Simulation summary

- MoReP2Cl2 (space group No. 8), -3% (100) biaxial strain: PBE+D3(BJ) density of states within about 0.2 eV of the Fermi energy 0.485 states/eV per atom, E_strain 21.81 meV per atom, mean in-plane stress (negative in compression) -6.740 GPa
- CdHgS2 (space group Pmn21): PBEsol crystallographic density Dx 6.221 g/cm3, ⟨dNN⟩ 2.532 Å, unit-cell edge length a 4.152 Å, lattice constant b 7.169 Å, c-axis lattice parameter 6.763 Å, average S-site bond length (4 nearest neighbors) 2.538 Å
- Ge3SiO8 (space group No. 10), +2% (100) biaxial strain: PBE orientationally averaged effective hole mass (harmonic average) 1.634 m_0, E_strain 9.364 meV per atom, mean in-plane stress (negative in compression) 8.185 GPa
- Co2CuAl3 (space group No. 12), biaxially strained by -3.6% in the (001) plane, cell otherwise fixed: PBE ⟨dNN⟩ 2.425 Å, shortest Al–neighbor distance in the first coordination shell 2.401 Å, first-shell Al bond distance (max.) 2.681 Å
- GaAlPSb (space group R3m): PBE minimum optical phonon frequency ω_min at the Γ point (imaginary modes negative) 69.94 cm-1
- Zr2WMoN4 (space group Cm): LDA calculated band gap 0.00 eV
- A-type europia (space group No. 164): PBEsol calculated band gap 0.00 eV [observed: Eu2O3 (Ia-3): band gap = 4.5 eV]
- In2AlN3 (space group No. 36): PBE first-shell In bond distance (max.) 2.195 Å
- Sr2HfRuO6 (space group No. 123): PBEsol formation energy per atom -2.68 eV atom⁻¹
- chalcopyrite zinc germanium phosphide, +1% [001] uniaxial strain: optB88-vdW atomic volume 20.9 Å³ per atom [observed: unstrained ZnGeP2 (I-42d): volume = 20.05 Å³/atom (diffraction)]
- Cd4S3Te (space group P3m1), -3.6% biaxial strain in the (0001) plane: vdW-DF-C09 E_strain 19.17 meV per atom, mean in-plane stress (negative in compression) -3.188 GPa
- CuCNS (space group P63mc): PBE atomic volume 17.7 Å³ per atom [observed: CuCNS (Pbca): volume = 16.53 Å³/atom (diffraction)]
- Li4AgBr5 (space group No. 139), under 1 GPa: optB88-vdW orientationally averaged effective hole mass (harmonic average) 0.511 m_0
- 2H-germanium, biaxially strained by +3.6% in the (10-10) plane, cell otherwise fixed: HSE06 (remark: doubtful: it includes the strain energy of another functional's geometry) E_strain 32.06 meV per atom
- Sr2ZrHfO6 (space group No. 87), -3% (110) biaxial strain: PBEsol E_strain 32.04 meV per atom, mean in-plane stress (negative in compression) -13.00 GPa
- 1T-hafnium disulfide (space group No. 164), -1.5% (0001) biaxial strain: GLLB-SC calculated band gap 1.67 eV [observed: unstrained HfS2 (P-3m1): band gap = 1.96 eV]
- LuGa3O6 (space group Cm): PBE atomic volume 12.1 Å³ per atom
- VWN2 (space group No. 44), +0.8% [001] uniaxial strain: PBE first-shell V bond distance (max.) 2.144 Å, average strain perpendicular to the loading direction -0.152 %
- Ce2Al2GeSi (space group Imm2), +1% uniaxial strain along [001]: PBE atomic volume 22.1 Å³ per atom
- IrCuAl6 (space group No. 187), under 3 GPa: optB88-vdW density of states within about 0.2 eV of the Fermi energy 0.325 states/eV per atom
- Li2Co3TaO8 (space group No. 166): PBE formation energy per atom -1.75 eV atom⁻¹
- TiWAl4 (space group No. 38): EAM (force field) isotropic shear modulus μ (Hill approximation) 22.58 GPa, Young's modulus (Voigt–Reuss–Hill average) 61.33 GPa, νH 0.358, longitudinal sound velocity vl (polycrystalline) 4.301 km/s, transverse wave speed cT in a polycrystalline solid 2.024 km/s, Debye characteristic temperature from elastic data 263.5 K
- wurtzite magnesium telluride, -1.5% (10-10) biaxial strain: PBEsol calculated lowest direct band-gap energy E_dir 2.275 eV [observed: unstrained MgTe (β, wurtzite, P63mc): band gap = 3.49 eV (direct)]
- HgGeMgO3 (space group No. 25), under 12 GPa: MACE-MPA-0 (machine-learned potential) atomic volume 12.0 Å³ per atom
- GaSb (gallium antimonide), +4.5% (001) biaxial strain: vdW-DF2 E_strain 20.32 meV per atom, mean in-plane stress (negative in compression) 2.010 GPa
- La2TaNbO8 (space group P2), on the lattice of Lu2TaNbO8: PBEsol orientationally averaged effective hole mass (harmonic average) 1.152 m_0
- TaVCrC (space group No. 164), under 12 GPa: PET-OMat-S (machine-learned potential) atomic volume 11.9 Å³ per atom
- ZrTi2CrC4 (space group No. 12): LDA density of states within about 0.2 eV of the Fermi energy 0.495 states/eV per atom, electron spin polarization in an energy window around EF 27.04 %, largest local magnetic moment (spin contribution) 0.719 μB
- Pb3SnHf2O9 (space group P4/mmm): r2SCAN calculated band gap 2.96 eV
- YScInN3 (space group No. 44): PBEsol calculated band gap 1.13 eV
- In3AlP2As2 (space group No. 42), ordered, space group Amm2, 50% unlike pairs: r2SCAN atomic volume 25.5 Å³ per atom
- InAl2P2As (space group Imm2), on the lattice of GaAl2P2As: PBEsol electron band mass 0.32 m_0